Rb2Mg2H4ClF (I4/mmm)
functional: r²SCAN
m<sub>h</sub>* (harmonic average over directions): 0.694 mₑ
max. Γ phonon freq. (computed cell): 1066 cm^-1

AgAlSnS4 (I-4)
functional: r²SCAN
atomic volume: 24.2 A^3/atom

GaAl<sub>2</sub>N<sub>3</sub> (Imm2), at 12 GPa
functional: revM06
calculated minimum direct energy gap: 6.503 eV
lab value: GaAl2N3 (alloy, P63mc): band gap 4.87 eV (film, optical transmittance and reflectance)

InAlPAs (P3m1)
functional: HSE06
calculated minimum direct energy gap: 2.058 eV

In<sub>3</sub>AuSb<sub>4</sub> (I-42m), on the lattice of In3GaSb4
functional: r²SCAN
remark: without LO-TO splitting
highest phonon wavenumber at q = 0 (without LO–TO splitting): 168 cm^-1

Cd<sub>5</sub>ZnS<sub>4</sub>Te<sub>2</sub> (Cm)
functional: PET-MAD-S 1.6+D3(BJ) (machine-learned potential)
K<sub>0</sub>: 55 GPa

cubic BaF<sub>2</sub>, started as C2/m
functional: LAK
remark: doubtful: it includes the strain energy of another functional's geometry
formation energy per atom: -4.29 eV per atom
lab value: formation enthalpy -1207.1 kJ/mol (298 K)

Al<sub>2</sub>AsPSe<sub>6</sub>Te<sub>2</sub> (P1)
functional: PBEsol
atomic volume: 27.1 A^3/atom

Ta<sub>2</sub>AlC (R3m), on the lattice of V2AlC
functional: r²SCAN
DOS within ~0.2 eV of E<sub>F</sub>: 0.225 states/eV per atom
⟨v<sub>F</sub>⟩: 7.354 10⁵ m/s
Drude plasma energy ħω_p averaged over directions: 5.696 eV
ħω_p,ab: 6.692 eV
intraband plasma frequency ω<sub>p</sub> (E ∥ c): 2.784 eV
directionally averaged resistivity–mean free path product: 13.04 10⁻¹⁶ Ω m²

CsRb<sub>2</sub>KH<sub>4</sub> (Cmmm)
functional: revPBE0
atomic volume: 28.9 A^3/atom

YAlF<sub>6</sub> (Fm-3m)
functional: HSE06
calculated VBM–CBM gap: 9.56 eV

RbMg<sub>3</sub>ZnPAs<sub>2</sub> (Pmm2)
functional: LAK
atomic volume: 24.7 A^3/atom

CdGePBi (I2<sub>1</sub>2<sub>1</sub>2<sub>1</sub>)
functional: r²SCAN
formation energy per atom: 0.05 eV per atom

GaAlB<sub>2</sub>N<sub>4</sub> (Cm), -0.8% biaxial strain in the (100) plane
functional: HSE06
calculated minimum direct energy gap: 5.457 eV

LiTlCl2 (Cmcm), -3% biaxial strain in the (010) plane
functional: sX-LDA
calculated VBM–CBM gap: 3.58 eV

β-cristobalite SiO<sub>2</sub> (I-42d)
functional: LDA
remark: doubtful: it includes the strain energy of another functional's geometry
formation energy per atom: -3.03 eV per atom
lab value: SiO2 (α-quartz, P3121): formation enthalpy -911 kJ/mol, or -3.15 eV/atom (298 K)